crystal; space group; case; experiment; theory; cell volume per atom [Å3/atom]
InCuAuHf; F4̄3m; -; -; DFT-PBEsol; 17.3
CdLaPt2Al2; P-3m1; -; -; mBEEF; 19.6
AlB; R3̄m; -; -; DFT (LDA); 10.3
CuPt-ordered Ga₂AsSb; R3m; biaxially strained by -1.5% in the (0001) plane; -; PET-MAD-S 1.6 (machine-learned potential); 25.2
Na2MnSnTe4; P-4; -; -; DFT-PBEsol; 34.6
Rb2TeO2F4; I4/m; -; -; MS-PBEl; 21.5
B₄Se₄Cl₃F; Amm2; -; -; SevenNet-l3i5+D3(BJ) (machine-learned potential); 24.4
GaCl₂I; C2/m; -; -; HSE06+D3; 37.0
ZnPtMg₂; Fm3̄m; -; -; WC; 16.1
In2GaAs2Sb; P3m1; +0.8% uniaxial strain along [0001]; -; DFT-PBEsol; 28.5
LiTl2GaF6; P-3m1; -; -; PET-MAD-S 1.6 (machine-learned potential); 15.1
CrHfAs2; P-3m1; -2% biaxial strain in the (0001) plane; -; N12; 16.5
lead metaniobate; C2/m; -; PbNb2O6 (R3m): volume = 13.62 Å³/atom (diffraction); r²SCAN+rVV10; 14.7
Co₂TaB₂; I4/mmm; biaxially strained by -0.75% in the (110) plane; -; SevenNet-l3i5 (machine-learned potential); 9.6
Nb3MoRu2; Cmmm; -1.5% biaxial strain in the (001) plane; -; PET-MAD-S 1.6 (machine-learned potential); 15.9
Ca₂CN₂O; R3̄m; -; -; DFT-r2SCAN; 14.1
SrBaSb₂O₄Cl₂; Amm2; -; -; TM; 19.5
Ge₂Si₃; P6₃/mmc; -; -; DFT-r2SCAN; 18.5
Ca₅SrO₆; C2/m; -; -; DFT-r2SCAN; 14.3
Co₂Mo; Cmcm; P = 5 GPa; -; MACE-MPA-0 (machine-learned potential); 11.8
Sr₂BaO₃; Cmcm; -; -; rigid-ion Morse (force field); 18.4
TiGeAs; P4/nmm; -; -; MS0; 16.3
GaAl₂Zn₆V₃; C2/m; biaxially strained by -1.5% in the (001) plane; -; SOGGA11; 14.6
InGeI₂Br; Cm; -; -; DFT-r2SCAN; 36.9